| Formula | Symmetry | Functional | Remark | Formation energy [eV/atom] | experiment |
|---|---|---|---|---|---|
| Ca4Cu4As2BiSb | Imm2 | PBEsol | - | -0.67 | - |
| Ba2CoAuN | P4/mmm | HSE06 | - | -0.36 | - |
| LaScTa₂O₈ | C2, #5 | MACE-MPA-0 (machine-learned potential) | - | -3.32 | - |
| RuNiSi₂ | P4mm, #99 | optB88-vdW | - | -0.37 | - |
| FeC₄O₄ | Ibam, #72 | r2SCAN+rVV10 | - | -0.69 | Fe3(CO)12 (P21/c): formation enthalpy -1849 kJ/mol (298 K, high-temperature microcalorimetry) |
| AgAlSiO₄ | I4̄, #82 | r2SCAN | - | -2.54 | - |
| ScRhNiCd | F-43m | PET-OMat-S (machine-learned potential) | - | -0.44 | - |
| HfGeO₄ | Pmn2₁, #31 | r2SCAN+D3(BJ) | doubtful: it includes the strain energy of another functional's geometry | -2.76 | - |
| SrLa₂ZrO₆ | R3, #146 | PBEsol | - | -3.36 | - |
| K₂Li₂TiSe₄ | C222, #21 | r2SCAN+D3(BJ)+SOC | - | -1.47 | - |
| MgMn6Se5Te2 | R3m | MACE-MPA-0 (machine-learned potential) | not the ground state | -0.43 | - |
| LiZn2GaSe4 | I-42m | PBEsol | - | -0.78 | - |
| Nb2B | R-3m | RPA@r2SCAN | - | -0.26 | - |
| InBiTe₂ | R3̄m, #166 | TPSS | - | -0.25 | - |
| NbCdBr₄ | C2/m, #12 | LDA | - | -1.09 | - |
| Sc3LiAl2 | P4/mmm | LDA | - | -0.30 | - |
| RbRhS₂ | P3̄m1, #164 | PET-OMAD-S (machine-learned potential) | - | -0.78 | - |
| Ta₂MoZn | P4/mmm, #123 | PET-MAD-S 1.6 (machine-learned potential) | - | -0.11 | - |
| MgPtZn | Pm, #6 | PET-MAD-S 1.6 (machine-learned potential) | - | -0.59 | - |
| In₂Ga₂Al₂SbAs₅ | P1, #1 | r2SCAN | - | -0.44 | - |
| Na₂ThP₂ | P3̄m1, #164 | r2SCAN+SOC | - | -1.05 | - |
| MgAuPd₂ | P4/mmm, #123 | PET-OMat-S (machine-learned potential) | - | -0.55 | - |
| Mg₄PdIn | I422, #97 | PBEsol | - | -0.28 | - |
| VHfMoC₃ | P3̄m1, #164 | LDA | doubtful: it includes the strain energy of another functional's geometry | -0.46 | - |
| SnGe₄Si | P3m1, #156 | HSE06 | doubtful: it includes the strain energy of another functional's geometry | 0.07 | - |
| Cu₂ScGaSe₄ | I4̄2m, #121 | N12 | - | -0.65 | - |
| ordered Mg₀.₅Cd₀.₅S | R3̄m, #166 | SevenNet-0 (machine-learned potential) | - | -0.78 | - |
| KBrF₂ | R3̄m, #166 | PET-MAD-S 1.6 (machine-learned potential) | - | -1.95 | - |
| LaInGaSn | Pmmm | PBEsol | - | -0.57 | - |
| BeAu2 | I4/mmm | SCAN+rVV10 | - | -0.27 | - |
| Sr₂ZnTe₂F₂ | P4̄m2, #115 | SevenNet-0+D3(BJ) (machine-learned potential) | - | -2.33 | - |
| ordered Ga₀.₆In₀.₄As₀.₈Sb₀.₂ | Imm2, #44 | LDA | doubtful: it includes the strain energy of another functional's geometry | -0.20 | - |